DFT results

Q: What does PBE+D3 give for InAlC in F-43m?
A: The mean atomic volume is 16.6 Å3/atom.

Task: estimate the PET-OMat-S (machine-learned potential) result for Ti3Hf2C2N3 in R3m ((0001) plane strained biaxially by -1.2%).
Answer: mean atomic volume 10.6 Å3/atom

Q: What does r2SCAN meta-GGA give for WO3 (tungstia) in Pm-3m?
A: The mean atomic volume is 13.8 Å3/atom.
Experiment gives WO3 (P21/c) a volume of 13.22 Å³/atom (diffraction).

Task: estimate the PBE+D3(BJ) result for Tl2Ga2SSe3 in P3m1 (at 1 gigapascals).
Answer: mean atomic volume 25.8 Å3/atom

Task: estimate the DFT (PBEsol) result for Cs2SiF6 in Fm-3m (-2% uniaxial strain along [111]).
Answer: mean atomic volume 19.1 Å3/atom
Experiment gives unstrained Cs2SiF6 (Fm-3m) a volume of 19.52 Å³/atom (diffraction).

Q: What does GFN1-xTB (tight binding) give for WZrS3Se in P3m1 (-2.4% biaxial strain in the (0001) plane) (remark: doubtful: it relaxed to a cell whose proportions differ from the given one's by over 8%)?
A: The mean atomic volume is 18.7 Å3/atom.

Q: What does PET-OMat-S (machine-learned potential) give for AlGa3O6 in R3 ((0001) plane strained biaxially by +3%)?
A: The mean atomic volume is 10.1 Å3/atom.

Q: What does PET-OMat-S (machine-learned potential) give for BaLi2Se2 in I4/mmm?
A: The mean atomic volume is 23.5 Å3/atom.

Q: What does r2SCAN meta-GGA give for NaZnF3 in Pnma (+1.5% biaxial strain in the (001) plane)?
A: The mean atomic volume is 11.7 Å3/atom.
As measured, unstrained NaZnF3 (Pnma) has a volume of 11.72 Å³/atom (293 K, diffraction).

Task: estimate the MACE-MPA-0 (machine-learned potential) result for Ba2TiRuO6 in C2/m.
Answer: mean atomic volume 13.8 Å3/atom

Task: estimate the DFT (PBEsol) result for tetragonal barium metatitanate (at 2 gigapascals).
Answer: mean atomic volume 12.6 Å3/atom
Measurements on BaTiO3 (P4mm) at ambient pressure find a volume of 12.86 Å³/atom (diffraction).

Q: What does PW91 give for B20 CoGe in P213?
A: The mean atomic volume is 12.4 Å3/atom.